First-principles data

| formula | symmetry | system | functional | remark | highest-frequency Γ mode without LO–TO splitting [cm⁻¹] | lab value |
|---|---|---|---|---|---|---|
| hexagonal PdMg₅ | P6̄2m, #189 | - | PBEsol | without LO-TO splitting | 306 | - |
| delafossite LaCuO2 | R-3m | +2.4% biaxial strain in the (0001) plane | HSE06 | without LO-TO splitting | 639 | unstrained LaCuO2 (3-layer polytype, R-3m): highest zone-centre phonon 652 cm⁻¹ (powder, Raman) |
| Ti4Al3 | P6/mmm | - | LDA | without LO-TO splitting | 508 | - |
| tetragonal GaAg₂SrSi | I4mm, #107 | - | HSE06 | without LO-TO splitting | 288 | - |
| tetragonal Pd₂Pt₂Co | I4mm, #107 | at the lattice parameters of CoPt₂Ni₂ | r2SCAN | doubtful; without LO-TO splitting | 310 | - |
| tetragonal PdRuZr₄ | P4/mmm, #123 | - | HSE06 | without LO-TO splitting | 245 | - |
| cubic GaCo₄Lu | F4̄3m, #216 | - | HSE06 | without LO-TO splitting | 324 | - |
| tetragonal In₅As₄Sb | I4̄m2, #119 | [001] axis strained by +2.4%, remaining dimensions unchanged | PET-OMAD-S+D3(BJ) (machine-learned potential) | without LO-TO splitting | 219 | - |
| orthorhombic HfCu₂Rb₂S₄ | C222, #21 | - | HISS+SOC | without LO-TO splitting | 400 | - |
| orthorhombic NbTaAsP | Pmm2, #25 | -1% equibiaxial strain in (001) | PBEsol | without LO-TO splitting | 389 | - |
| hexagonal AuNiSr₂P₂ | P6̄m2, #187 | - | PBEsol | without LO-TO splitting | 322 | - |
| LaPdGe2Si | I4mm | +2% biaxial strain in the (100) plane | r2SCAN | without LO-TO splitting | 323 | - |
| NiGe | P213 | - | r2SCAN | without LO-TO splitting | 244 | - |
| cubic Hf₃Sb | Pm3̄n, #223 | at the lattice parameters of Ti₃Sb | PET-MAD-S 1.6 (machine-learned potential) | without LO-TO splitting | 231 | - |
| orthorhombic CuRuZr₄ | Cmmm, #65 | -0.5% equibiaxial strain in (100) | r2SCAN | without LO-TO splitting | 232 | - |
| orthorhombic GaBP₂ | Pmc2₁, #26 | - | PET-OMAD-S (machine-learned potential) | without LO-TO splitting | 702 | - |
| rhombohedral GeSb₂Se₄ | R3̄m, #166 | pressurized to 0.5 GPa | rVV10 | without LO-TO splitting | 194 | - |
| SnPtS2Te2 | P2/m | -3.6% uniaxial strain along [100], other dimensions held | optB88-vdW | without LO-TO splitting | 288 | - |
| monoclinic MnCaS₂O₈ | C2/m, #12 | - | MACE-MPA-0 (machine-learned potential) | without LO-TO splitting | 1163 | - |
| monoclinic Ti₂HfHg₃N₆ | C2/m, #12 | - | r2SCAN | without LO-TO splitting | 746 | - |
| hexagonal Na₃P | - | - | PET-OMAD-S (machine-learned potential) | without LO-TO splitting | 231 | - |
| trigonal Al₂Ga₃BAs₆ | P3m1, #156 | -0.8% equibiaxial strain in (0001) | PET-OMAD-S (machine-learned potential) | without LO-TO splitting | 619 | - |
| trigonal Ge₃Si₂C | P3m1, #156 | +1% equibiaxial strain in (101̄0) | SevenNet-0 (machine-learned potential) | without LO-TO splitting | 671 | - |
| MgScPt | I4mm | - | optPBE-vdW | without LO-TO splitting | 324 | - |
| rhombohedral Zn₃HgCdSe₅ | R3m, #160 | - | PBEsol | without LO-TO splitting | 232 | - |
| trigonal Hg₅CdTe₆ | P3m1, #156 | +0.8% [0001] uniaxial strain | PBEsol | without LO-TO splitting | 147 | - |
| rhombohedral Ba₄N₂HCl | R3̄m, #166 | at the lattice parameters of Sr₄N₂HCl | r2SCAN | without LO-TO splitting | 947 | - |
| B4 MgSe | - | - | PBEsol | without LO-TO splitting | 287 | - |
| orthorhombic Zn₂Li₂RbCsO₄ | C222, #21 | +1% [001] uniaxial strain | r2SCAN | without LO-TO splitting | 559 | - |
| tetragonal BiCaO₂I | I4mm, #107 | - | r2SCAN | without LO-TO splitting | 445 | - |
| tetragonal HgCuAgGeS₄ | I4̄, #82 | - | r2SCAN | without LO-TO splitting | 365 | - |
| rhombohedral Al₄InP₂As₃ | R3m, #160 | - | PET-OMat-S (machine-learned potential) | without LO-TO splitting | 429 | - |